Simulation summary

[r2SCAN meta-GGA] CsCl-type zirconium cobalt(210) surface: work function = 3.9 eV
[HSE06 hybrid DFT] Li3AlH6 in R-3, temperature: 300: lattice thermal conductivity in its best direction at 300 K by the Boltzmann equation in HSE06 = 6.20 W/(m K), mean lattice thermal conductivity with one isotope of each element at 300 K by the Boltzmann equation in HSE06 = 6.16 W/(m K), share of the heat-carrying phonons' scattering that is by four-phonon collisions at 300 K by the Boltzmann equation in HSE06 = 8.0 %, free path beyond which half of the heat is carried at 300 K by the Boltzmann equation in HSE06 = 24.2 nm, lattice thermal conductivity along a at 300 K by the Boltzmann equation in HSE06 = 6.09 W/(m K), lattice thermal conductivity along b at 300 K by the Boltzmann equation in HSE06 = 6.09 W/(m K)
[r2SCAN meta-GGA] triclinic Sr3Ga3N5 in P-1: shear modulus = 49 GPa, Young's modulus = 127 GPa
[Boltzmann equation in the hybrid HSE06] rhombohedral ZnSnF6 (zinc hexafluorostannate) in R-3 (remark: relaxed again to a volume 9% larger than its try's): share of the lattice thermal conductivity that is tunnelling between modes at 300 K by the Boltzmann equation in HSE06 = 11.54 %, ratio of the best direction's lattice thermal conductivity to the worst's at 300 K by the Boltzmann equation in HSE06 = 1.32, lattice thermal conductivity in its worst direction at 300 K by the Boltzmann equation in HSE06 = 2.86 W/(m K), mean width of the phonons, as a share of their frequency, in HSE06 at 300 K = 4.0 %, mean lattice thermal conductivity in HSE06 at 300 K = 3.17 W/(m K)
[HSE06 hybrid DFT] rhombohedral Mg3WO6 in R-3, temperature: 300: lattice thermal conductivity in its best direction at 300 K by the Boltzmann equation in HSE06 = 3.16 W/(m K), mean lattice thermal conductivity with one isotope of each element at 300 K by the Boltzmann equation in HSE06 = 3.05 W/(m K), share of the heat-carrying phonons' scattering that is by four-phonon collisions at 300 K by the Boltzmann equation in HSE06 = 10.3 %, free path beyond which half of the heat is carried at 300 K by the Boltzmann equation in HSE06 = 20.3 nm, lattice thermal conductivity along a at 300 K by the Boltzmann equation in HSE06 = 3.16 W/(m K), lattice thermal conductivity along b at 300 K by the Boltzmann equation in HSE06 = 3.16 W/(m K)
[r2SCAN meta-GGA] cubic SmYCo4(100) surface in F-43m: work function = 3.1 eV
[HSE06 hybrid DFT] monoclinic Ba3Si4P6 in P2_1/m: theoretical band gap = 1.1 eV
[r2SCAN meta-GGA] monoclinic LiInW2O8 (lithium indium tungstate) in C2/c: volume = 12 Å³ per atom; vs experiment: volume = 11.47 Å³/atom (293 K, diffraction)
[r2SCAN+U] orthorhombic MgV4O10 in Amm2: volume = 14 Å³ per atom
[r2SCAN's bands fitted to HSE06's (with spin-orbit coupling)] rhombohedral Bi2MgTe4 in R-3m: band gap of the bands used, in HSE06 with spin-orbit coupling = 0.19 eV
[an index that was given by hand] Ni2V2O7 in P21/c, gap: HSE06, wavelength: 193, period: 100, width: 30, height: 150 (remark: with an index that was given by hand): wire-grid extinction ratio at 193 nm = 33.1 dB, wire-grid transmittance at 193 nm = 23 %, film's refractive index n at 193 nm = 2.73, film's extinction coefficient k at 193 nm = 1.64
[the bands' velocities (r2SCAN, with PBEsol's spin-orbit correction)] WSi in P4/nmm: plasma energy in r2SCAN, with any correction for spin-orbit coupling = 3.12 eV